Simulation summary

Au2In2SnSb [No. 160]; r2SCAN+rVV10; ΔEf: -0.13 eV atom⁻¹
Si2H4O2SSe [No. 7], on the lattice of Ge2H4O2SSe; HSE06; theoretical band gap: 4.29 eV
SrMnF6 [P312], on the lattice of CaMnF6; SCAN; maximum local spin moment: 2.694 Bohr magnetons
Ba4Ti3O10 [No. 139], on the lattice of Ba4Ge3O10; PBEsol; CBM effective mass: 0.61 m_0
C13H6F4O4Se [No. 19]; r2SCAN+D3(BJ) (remark: without LO-TO splitting); maximum zone-center phonon frequency (no LO-TO splitting): 3247 1/cm
C5H10N2O5 [No. 15], at 1 GPa; HSE06+D3(BJ) (remark: doubtful); hole eff. mass (directional harmonic avg.): 8.236 m_0
MgSc5Mn3Ni3 [No. 44]; PBEsol; ΔEf: -0.05 eV atom⁻¹
BaYSe2Cl [P4/mmm]; PBEsol; ΔEf: -2.00 eV atom⁻¹
Ca2ScMoO6 [No. 12]; vdW-DF-cx (remark: doubtful); maximum local spin moment: 0.000 Bohr magnetons
naphthalene (C10H8), at 0.5 GPa; B3PW91; theoretical lowest direct bandgap: 4.361 eV; vs observed: C10H8 (P21/c) at ambient pressure: band gap = 5.5 eV (upper end of the quoted range of measured gaps)
Co6N [No. 162], spins ferromagnetic; r²SCAN; density of states within about 0.2 eV of the Fermi energy: 0.805 states/eV per atom; degree of spin polarisation around EF: -54.52 %; maximum local spin moment: 1.852 Bohr magnetons
WMoS2Te2 [No. 164]; LDA; theoretical band gap: 0.00 eV
Hf5Pd [No. 65], -0.5% uniaxial strain along [100]; r²SCAN; cell volume per atom: 20.6 A^3/atom
TaNbN2 [Pm], Pm order with 33% unlike pairs; r²SCAN; cell volume per atom: 11.4 A^3/atom
CaSiN2 [I-42d]; RPA@r2SCAN; ΔEf: -1.33 eV atom⁻¹
LaCuSTe [No. 166], on the lattice of YCuSTe; HSE06; theoretical band gap: 1.90 eV
CdHg2Zn2S5 [No. 160]; HSE06; theoretical lowest direct bandgap: 1.436 eV
Zn6Hg2S6TeSe [No. 44]; AM05; theoretical lowest direct bandgap: 0.843 eV
Mg2Hg2ZnTe5 [No. 119], +1% biaxial strain in the (001) plane; r²SCAN; cell volume per atom: 33.6 A^3/atom
CoAg [No. 166], +1.6% biaxial strain in the (0001) plane; r²SCAN; ⟨σ∥⟩ (tension positive): 4.997 GPa
MgZrPd2 [No. 65]; RPA@r2SCAN; relative energy E_rel (reference: P4/mmm ordering): 8.209 meV per atom
ScAlSi2 [No. 164], on the lattice of LaAlSi2; HISS; theoretical band gap: 0.00 eV
Ta2Co [No. 140], -2% biaxial strain in the (110) plane; r²SCAN; cell volume per atom: 15.1 A^3/atom; vs observed: unstrained Ta2Co (I4/mcm): volume = 15.49 Å³/atom (diffraction)
SnPtS4 [No. 164]; HSE06+D3; unit cell dimension a: 3.584 Å; c: 22.50 Å; volumetric mass density: 5.866 g/cc; ⟨dNN⟩: 2.461 Å
Na2InBiI6 [R3]; HSE06; theoretical band gap: 2.26 eV
Hg2Zn5S4Se3 [No. 160]; PET-OMAD-S (machine-learned potential); ΔEf: -0.56 eV atom⁻¹
BaLaAlO4 [I4mm]; r²SCAN; CBM effective mass: 0.64 m_0
Ag2CuNTe4 [No. 82]; PET-MAD-S 1.6 (machine-learned potential) (remark: doubtful: it relaxed to a cell whose proportions differ from the given one's by over 8%); ΔEf: 0.28 eV atom⁻¹
monoclinic strontium aluminate, -1.5% biaxial strain in the (100) plane; TASK; theoretical lowest direct bandgap: 7.008 eV; vs observed: unstrained SrAl2O4 (P21): optical gap = 6.5 eV (onset of fundamental absorption in VUV spectra)
cubic scandium(III) oxide [No. 206]; PBEsol; cell volume per atom: 11.8 A^3/atom; vs observed: volume = 11.89 Å³/atom (296 K, diffraction)
Zr3GaN [No. 63], -1% uniaxial strain along [001]; PET-OMAD-S (machine-learned potential); cell volume per atom: 16.6 A^3/atom
Mg4Hg3Se3Te4 [No. 160]; r²SCAN; CBM effective mass: 0.09 m_0